With DFT (PBEsol), we obtain for NbFeIrNi (Pmmm) a net magnetic moment μ of 0.4 μB/atom.
With PET-OMat-S (machine-learned potential), we obtain for CoTi2Te4 (C2/m) (remark: without LO-TO splitting) a highest phonon wavenumber at q = 0 (without LO–TO splitting) of 250 cm-1.
Calculations on SnGe3Se3Te (Amm2) ((100) in-plane biaxial strain of +2%, no out-of-plane cell relaxation) with SevenNet-l3i5 (machine-learned potential) yield a strain energy of 5.349 meV per atom and a mean biaxial stress (tension positive) of 1.606 GPa.
Calculations on Ba2LaSbO6 (Fm-3m) (constrained to the Ba2TbSbO6 lattice) with r2SCAN meta-GGA yield a theoretical band gap E_g of 5.1 eV.
Calculations on C4H6N2S2Sn (Pmmn) (at 2 GPa) with r²SCAN+D3(BJ) yield a V/N of 12 Å³ per atom. Measurements on C4H6N2S2Sn (Pmmn) at ambient pressure find a volume of 13.92 Å³/atom (174 K, diffraction).
Calculations on C12H12CrO6 (R3) (under 0.5 GPa) with r²SCAN+D3(BJ) (remark: doubtful: two programs disagree under rVV10) yield an electron band mass of 5.73 m_0.
With DFT (PBEsol), we obtain for SrBi2O6 (P-31m) (at 2.5 GPa) an electron band mass of 0.37 m_0.
With DFT (PBEsol), we obtain for Cs3K2AgSb2 (R-3m) ((10-10)-plane biaxial strain: -2.4%) (remark: doubtful) a harmonic average of the effective mass of holes over crystal directions of 1.009 m_0.
With DFT (PBEsol), we obtain for Li2MgI4 (P-1) an electron band mass of 0.37 m_0.
With rVV10, we obtain for C6F8O4 (P-1) (under 4.5 GPa) (remark: without LO-TO splitting) a highest phonon wavenumber at q = 0 (without LO–TO splitting) of 1755 cm-1.
Calculations on MnNi7 (Fm-3m) with HSE06 hybrid DFT yield a theoretical band gap E_g of 0.0 eV.
With GFN1-xTB (tight binding), we obtain for MoW3S7Te (P3m1) (remark: doubtful: it relaxed to a cell whose proportions differ from the given one's by over 8%) a C33 of 103.8 GPa, a C44 of 13.03 GPa and a Poisson's ratio from the Hill-averaged bulk and shear moduli of 0.254.
With DFT (PBEsol), we obtain for NbMnRuGa (F-43m) (-4.5% biaxial strain in the (001) plane, other dimensions held) a mean nearest-neighbour distance of 2.536 Å, a shortest Nb nearest-neighbour distance of 2.536 Å and a largest Nb–ligand distance in the first coordination shell of 2.536 Å.
With PBEsol+SOC, we obtain for Sc2Fe2Zn (Immm) a net magnetic moment μ of 0.4 μB/atom.
With PET-OMAD-S (machine-learned potential), we obtain for Ti3Ga2 (P4/mbm) a V/N of 16 Å³ per atom.
With vdW-DF, we obtain for Zr4N2SbS (P-6m2) an E_form of -1.5 eV atom⁻¹.